At the r²SCAN level, V3WCo2Ge3 [Amm2] shows a calculated band gap of 0.00 eV.
At the r²SCAN0 level, potassium thiogallate [C2, monoclinic] shows a calculated band gap of 5.12 eV.
According to optPBE-vdW, cubic perovskite strontium ferrate(IV) [Pm-3m, cubic] (biaxial ε<sub>∥</sub> = +2%, (111) plane) has a calculated band gap of 0.00 eV. Experimentally, SrFeO3 (Pm-3m) has a band gap of 0.0 eV (film, ellipsometry).
At the r²SCAN level, Be<sub>3</sub>Pb<sub>4</sub>S<sub>3</sub>Se<sub>4</sub> [R3m, rhombohedral] shows a calculated band gap of 0.19 eV.
At the HISS level, Sn<sub>2</sub>GePb<sub>5</sub> [Imm2, orthorhombic] shows a calculated band gap of 0.00 eV.
At the HSE level, BaAg2SnSSe3 [Cm] shows a calculated band gap of 0.81 eV.
At the r²SCAN level, La<sub>4</sub>MoSbSe<sub>2</sub> [P2/m, monoclinic] shows a calculated band gap of 0.00 eV.
At the PBEsol+DMFT level, Ir3Fe3Cu2 [Cmmm] shows a calculated band gap of 0.00 eV.
At the GGA-PBEsol level, Co<sub>5</sub>Ni<sub>3</sub> [I-4m2, tetragonal] shows a calculated band gap of 0.00 eV.
At the GGA-PBEsol level, OsSbP [Pmn21] shows a calculated band gap of 0.34 eV.
At the r²SCAN0 level, C7H4BrNS [#4] (4.5 GPa) shows a calculated band gap of 3.82 eV.
According to r²SCAN+D4, C<sub>10</sub>H<sub>9</sub>NO<sub>2</sub> [P2<sub>1</sub>, monoclinic] (at 4 gigapascals) has a calculated band gap of 2.79 eV.
According to LDA, Zr2WReS8 [Pmm2] (+3% shear strain between [100] and [001]) has a calculated band gap of 0.00 eV.
At the r²SCAN level, Ag<sub>2</sub>PdSn [P2<sub>1</sub>/m, monoclinic] (shear strain of +3% between the [010] and [100] directions) shows a calculated band gap of 0.00 eV.
According to HSE, Rh<sub>6</sub>CoNiAl<sub>8</sub> [I4/mmm, tetragonal] (biaxial ε<sub>∥</sub> = -1.5%, (001) plane) has a calculated band gap of 0.00 eV.
According to LMBJ, CsSiH [P2<sub>1</sub>/m, monoclinic] has a calculated band gap of 0.92 eV.